DFT results

Compound	Space group	System	Functional	Remark	Result	measured
CoFeNi2	F-43m	-	SevenNet-l3i5 (machine-learned potential)	without LO-TO splitting	highest zone-center phonon 213 cm⁻¹	-
ordered W0.5Mo0.5N	P-3m1	biaxially strained by +2% in the (11-20) plane	r²SCAN	-	density of states within about 0.4 eV of the Fermi level 0.471 states/eV per atom; energy relative to the unstrained cell 18.06 meV/atom; mean in-plane stress, positive in tension 14.41 GPa	-
β-AgBiSe2	-	-	GGA-PBEsol	without LO-TO splitting	highest zone-center phonon 155 cm⁻¹	-
Hf2Si3Ti2V	Pm	biaxially strained by +1.5% in the (010) plane	GGA-PBE	-	magnetic moment 0.08 μB per atom	-
GeS2Se2Sn	-	freestanding sheet	HSEsol	-	ionization energy 6.54 eV	-
Al2TiW	Cmmm	-	WC	-	density of states within about 0.2 eV of the Fermi level 0.542 states/eV per atom; mean Fermi velocity 4.202 10⁵ m/s	-
Ag2BC2	I4/mmm	-	r²SCAN	doubtful: it includes the strain energy of another functional's geometry	formation energy 1.18 eV per atom	-
HfN4Si2	I-42d	-	GGA-PBE	-	volume 10.7 Å³ per atom	-
BaO2SSi	P4/mmm	-	PBE+D3	-	formation energy -1.69 eV per atom	-
wurtzite MgO	-	-	GGA-PBE	without LO-TO splitting	highest zone-center phonon 517 cm⁻¹	MgO (rocksalt, Fm-3m): highest zone-centre phonon = 396 cm⁻¹ (single crystal, 300 K, infrared spectroscopic ellipsometry)
fluorite-type H2Ti	-	+1.2% uniaxial deformation along [111]	r²SCAN	-	lattice constant a 4.405 Å; density 3.877 g/cm³; mean distance to the nearest neighbour 1.904 Å; shortest distance from Ti to its first shell of neighbours 1.904 Å; longest distance from Ti to its first shell of neighbours 1.919 Å; mean transverse strain -0.748 %	unstrained H2Ti (CaF2 type, Fm-3m): a = 4.454 Å; unstrained H2Ti (fcc, Fm-3m): density = 3.738 g/cm³ (X-ray density)
TaSi3C3Sn	P3m1	-	PET-OMAD-S (machine-learned potential)	-	lowest optical phonon at the zone centre (negative if imaginary) -32.72 cm⁻¹	-